DFT results

DFT-r2SCAN run on Ti2SnO5 [P21/m] finished: volume = 14 Å3/atom
DFT-r2SCAN run on ordered TiGe0.5Si1.5 [C2221] finished: volume = 14 Å3/atom
HSE06+D3 run on LiCuGa2Te4 [I-4] finished: volume = 27 Å3/atom
r2SCAN+rVV10 run on Sr3Ga2P4 [C2/c] finished: volume = 25 Å3/atom
DFT-r2SCAN run on LiSc(SeO4)2 [I-4] finished: volume = 11 Å3/atom
DFT-r2SCAN run on LaCu6 [P21/c] finished: volume = 15 Å3/atom; vs lab value: volume = 15.26 Å³/atom (diffraction)
DFT-r2SCAN run on Sr7Pb3N2 [Cmmm] finished: volume = 30 Å3/atom
DFT-r2SCAN run on Mg15PbB144N16 [R3m] finished: volume = 8 Å3/atom
DFT-r2SCAN run on YTaRu2 [Fm-3m] finished: volume = 17 Å3/atom
r2SCAN+rVV10 run on chalcopyrite BeSiAs2 [I-42d] finished: volume = 19 Å3/atom
DFT-r2SCAN run on Gd2Tl [P63/mmc] finished: volume = 29 Å3/atom; vs lab value: volume = 28.34 Å³/atom (diffraction)
r2SCAN+rVV10 run on SiAsS [P-1] finished: volume = 23 Å3/atom
r2SCAN+D4 run on Y4As3 [R-3m] finished: volume = 27 Å3/atom
HSEsol run on CaAg4Zn7In4Te16 [I-4], spin-unpolarized finished: volume = 31 Å3/atom
HSEsol run on calcium bismuth tantalate [Cmc21] finished: volume = 13 Å3/atom; vs lab value: volume = 13.21 Å³/atom (diffraction)
r2SCAN0 run on Hf7Sn8NbF48 [I4/mmm] finished: volume = 21 Å3/atom
r2SCAN+rVV10 run on K6BaBr8 [Fm-3m] finished: volume = 38 Å3/atom
DFT-r2SCAN run on NdZnGa3 [I4mm] finished: volume = 19 Å3/atom
DFT-r2SCAN run on Mg2Rh3Sb [P-3m1] finished: volume = 15 Å3/atom
DFT-r2SCAN run on perovskite europium manganite finished: volume = 11 Å3/atom; vs lab value: volume = 11.67 Å³/atom (diffraction)
r2SCAN+rVV10 run on Tl2Hg3S4 [C2/c] finished: volume = 25 Å3/atom; vs lab value: volume = 25.07 Å³/atom (293 K, diffraction)
r2SCAN+rVV10 run on Sr2LaN2 [R-3m] finished: volume = 25 Å3/atom
DFT-r2SCAN run on La5Pb3C [P63/mcm] finished: volume = 31 Å3/atom
DFT-r2SCAN run on Bi2Os2O7 [Fd-3m], no spin finished: volume = 13 Å3/atom
DFT-r2SCAN run on tantalum diantimonide [C2/m] finished: volume = 23 Å3/atom
DFT-r2SCAN run on Mg4Ni5Sb4 [R3m] finished: volume = 17 Å3/atom
DFT-HSE06 run on LaOS [Cmce] finished: volume = 19 Å3/atom; vs lab value: volume = 19.43 Å³/atom (diffraction)
DFT-r2SCAN run on magnesium metasilicate post-perovskite [Cmcm] finished: volume = 8 Å3/atom; vs lab value: MgSiO3 (Pbca): volume = 10.39 Å³/atom (diffraction)
DFT-PBEsol run on C54-titanium disilicide finished: volume = 14 Å3/atom; vs lab value: volume = 14.14 Å³/atom (diffraction)
revTPSS run on half-Heusler DyPtBi finished: volume = 25 Å3/atom
r2SCAN+rVV10 run on K2Se2O7 [C2/c] finished: volume = 16 Å3/atom
DFT-r2SCAN run on WIr2Zn [P4/mmm] finished: volume = 14 Å3/atom